Crystal & Space group & Case & lab value & Method & Remark & Result \\
\hline
baddeleyite-type TiO$_{2}$ & No. 14 & (010) biaxial strain, ε = -0.5% & unstrained TiO2 (anatase, I41/amd): smallest direct gap = 3.5 eV & HSE03 & - & calculated smallest direct gap 3.450 eV \\
ordered Hf$_{0.25}$Ti$_{0.75}$Si & No. 6 & (001) biaxial strain, ε = -0.75% & - & DFT-PBE & - & longest distance from Ti to its first shell of neighbours 2.850 Å; strain normal to the (001) plane 0.664 % \\
ScIn$_{2}$GaO$_{6}$ & No. 146 & - & - & DFT-PBEsol & - & calculated smallest direct gap 2.216 eV \\
SbI$_{3}$ & - & 2D form, biaxial in-plane strain ε = +1.6% & - & DFT-r2SCAN & without LO-TO splitting & highest zone-center phonon 174 cm-1 \\
VFeO$_{2}$F$_{2}$ & No. 26 & - & - & PBE+U & - & largest spin moment on one atom 4.280 μB \\
CuAlCr$_{4}$S$_{8}$ & No. 216 & (111) biaxial strain, ε = -1% & unstrained CuAlCr4S8 (F-43m): ordered moment = 2.2 μB (for Cr, 2 K, powder neutron diffraction) & DFT-PBEsol & - & largest spin moment on one atom 2.833 μB; energy relative to the unstrained cell 2.065 meV/atom; mean in-plane stress, positive in tension -1.813 GPa \\
Ga7AlP6Sb2 & Pm & -1% biaxial strain in the (001) plane & - & DFT-PBEsol & - & volume 21.8 Å³/atom \\
CoCu & P4/mmm & - & - & DFT-PBE & - & magnetic moment 0.83 μB/atom \\